We ran r2SCAN on LiFeAs (P4/nmm) and found that its theoretical VBM–CBM gap is 0.00 eV.

When Ag3Au2In (C2/m) is calculated with r2SCAN, the theoretical VBM–CBM gap is 0.00 eV.

When B8AsP (R3m) is calculated with HSE06, the theoretical VBM–CBM gap is 2.17 eV.

When Fe8Co2Ga (C2/m) is calculated with r2SCAN, the theoretical VBM–CBM gap is 0.00 eV.

When NaTaO2 (P63/mmc) is calculated with HSE06, the theoretical VBM–CBM gap is 2.37 eV.

We ran GW (G0W0@r2SCAN) on BaMg2Bi2 (P-3m1) (start: r²SCAN) and found that its theoretical VBM–CBM gap is 1.36 eV.

When Hf2TiN2 (C2/m) is calculated with r2SCAN, the theoretical VBM–CBM gap is 0.00 eV.

We ran HSE06 on K3Bi2ScS6 (P-3m1) and found that its theoretical VBM–CBM gap is 2.37 eV.

When HfW3O8 (P3m1) is calculated with r2SCAN+U, the theoretical VBM–CBM gap is 1.65 eV.

In experiments on LiMgP (F-43m), the band gap is 2.3 eV (cubic MgAgAs type (C1b, half-Heusler), powder, 300 K, UV-Vis diffuse reflectance). When half-Heusler LiMgP (F-43m) is calculated with HSE06, the theoretical VBM–CBM gap is 2.16 eV.

We ran r2SCAN on K2HgGeTe4 (I-42m) and found that its theoretical VBM–CBM gap is 0.59 eV.

We ran r2SCAN on Ca4MgRu (F-43m) and found that its theoretical VBM–CBM gap is 0.00 eV.

When In4C6Te5 (P-3m1) is calculated with HSE06, the theoretical VBM–CBM gap is 0.00 eV.

When CaV2O6 (C2/m) is calculated with DD-r2SCANH, the theoretical VBM–CBM gap is 5.41 eV.

When ordered CuMgHg1.5Cd0.5GaTe5 (C2) is calculated with r2SCAN, the theoretical VBM–CBM gap is 0.59 eV.

When Tl2PdAs4Se6S2 (C2/m) is calculated with HSE06, the theoretical VBM–CBM gap is 1.62 eV.

When PbAs2Po4 (C2/m) is calculated with HSE06, the theoretical VBM–CBM gap is 0.30 eV.

We ran HSE06 on Gd2Mo3O12 (C2/c) and found that its theoretical VBM–CBM gap is 4.70 eV.

When BiAsO3 (R3c) is calculated with PBE0, the theoretical VBM–CBM gap is 4.23 eV.

We ran r2SCAN on Hf2(CN2)N2 (P-3m1) and found that its theoretical VBM–CBM gap is 2.81 eV.

Experimentally, LaScO3 (Pnma) has a band gap of 6.0 eV (onset of optical conductivity). We ran HSE06 on orthorhombic LaScO3 and found that its theoretical VBM–CBM gap is 5.85 eV.

When CaAl2C2 (P-3m1) is calculated with HSE06, the theoretical VBM–CBM gap is 1.59 eV.

We ran r2SCAN+U on GaVO4 (Pmn21) and found that its theoretical VBM–CBM gap is 1.52 eV.

When CuAg2In7 (I4/mmm) (NSP calculation) is calculated with r2SCAN, the theoretical VBM–CBM gap is 0.00 eV.

We ran HSE06 on CuAlGeSiAs4 (I-4) and found that its theoretical VBM–CBM gap is 1.29 eV.

Experiment gives Sn3O4 (P21/c) a band gap of 2.61 eV (nanostructure, diffuse reflectance). We ran HSEsol on Sn3O4 (P21/c) and found that its theoretical VBM–CBM gap is 2.45 eV.

We ran r2SCAN on Pd4Ag3Hg (Pmmm) and found that its theoretical VBM–CBM gap is 0.00 eV.

When NbOF3 (P212121) is calculated with HSE06, the theoretical VBM–CBM gap is 5.41 eV.

We ran DD-r2SCANH with spin-orbit coupling on W3Te2S4 (Fmm2) and found that its theoretical VBM–CBM gap is 1.21 eV.

When KAsP2O7 (P-1) (NSP calculation) is calculated with r2SCAN, the theoretical VBM–CBM gap is 4.45 eV.

We ran DD-RSH-CAM with spin-orbit coupling on ScTaO4 (I-4m2) and found that its theoretical VBM–CBM gap is 5.50 eV.

When Sr2Te5Cl2 (Cmcm) is calculated with r2SCAN+rVV10, the theoretical VBM–CBM gap is 0.00 eV.